Calculated properties

When In₃AlP₃Sb (No. 160) is calculated with GFN1-xTB (tight binding), the cell volume per atom is 25.7 Å³/atom. We ran r2SCAN+D3(BJ)-ATM on BaSrAgZn (No. 160) and found that its cell volume per atom is 37.1 Å³/atom. When Ta₂CuAl (No. 139) is calculated with SOGGA, the cell volume per atom is 15.3 Å³/atom. We ran TM on BaMgSb (No. 139) and found that its cell volume per atom is 31.8 Å³/atom. We ran SCAN+rVV10 on LaPtSi (No. 109) (-0.5% biaxial strain in the (001) plane) and found that its cell volume per atom is 21.6 Å³/atom. We ran MACE-MPA-0 (machine-learned potential) on Ti₂RuPdGa₂ (No. 187) (at 12 GPa) and found that its cell volume per atom is 14.1 Å³/atom. When SrNi₂Cu₃ (No. 191) is calculated with BLYP, the cell volume per atom is 16.2 Å³/atom. We ran r2SCAN+D3(BJ)-ATM on BiSF (No. 186) and found that its cell volume per atom is 21.4 Å³/atom. We ran N12 on SnCdS2 (R-3m) and found that its cell volume per atom is 21.9 Å³/atom. When TiNbGa₆ (No. 123) is calculated with r2SCAN, the cell volume per atom is 15.6 Å³/atom. We ran PBEsol on MgHg3S2Te2 (R3m) and found that its cell volume per atom is 29.4 Å³/atom. We ran r2SCAN on AuIrS₂ (No. 166) and found that its cell volume per atom is 19.3 Å³/atom. We ran LDA on Sc₂YN₃ (No. 71) and found that its cell volume per atom is 11.9 Å³/atom. We ran PET-OMAD-S+D3(BJ) (machine-learned potential) on Al₄GaN₅ (No. 71) (-1.2% biaxial strain in the (001) plane) and found that its cell volume per atom is 8.2 Å³/atom. We ran HSE12 on HfNi6Sn (P-6m2) and found that its cell volume per atom is 12.4 Å³/atom. In experiments on unstrained RhSn2 (I4/mcm), the volume is 19.25 Å³/atom (diffraction). We ran MACE-MPA-0 (machine-learned potential) on RhSn₂ (No. 140) (+1% biaxial strain in the (001) plane) and found that its cell volume per atom is 20.4 Å³/atom. We ran r2SCAN-L on Cd₂MgSeTe₂ (No. 44) and found that its cell volume per atom is 32.3 Å³/atom. We ran r2SCAN+rVV10 on Ba₂CuNiO₄ (No. 12) (-1% biaxial strain in the (001) plane) and found that its cell volume per atom is 15.4 Å³/atom. When KPbSeI (No. 160) is calculated with PET-MAD-S 1.6 (machine-learned potential), the cell volume per atom is 36.2 Å³/atom. We ran PBEsol on Ga₅PAs₄ (No. 82) and found that its cell volume per atom is 22.1 Å³/atom. We ran PET-MAD-S 1.6 (machine-learned potential) on SrLaAg₂Pb₂ (No. 164) and found that its cell volume per atom is 28.7 Å³/atom. We ran r2SCAN+D3(BJ) on phosphorus(III) chloride (No. 173) (at 0.5 GPa) and found that its cell volume per atom is 27.7 Å³/atom. We ran PBEsol+D3(BJ)-ATM on CsRbTe (No. 129) (+3% biaxial strain in the (001) plane) and found that its cell volume per atom is 51.5 Å³/atom. As measured, unstrained BN (F-43m) has a volume of 5.91 Å³/atom (diffraction). When r-boron nitride (+0.75% biaxial strain in the (0001) plane) is calculated with rev-vdW-DF2, the cell volume per atom is 9.0 Å³/atom.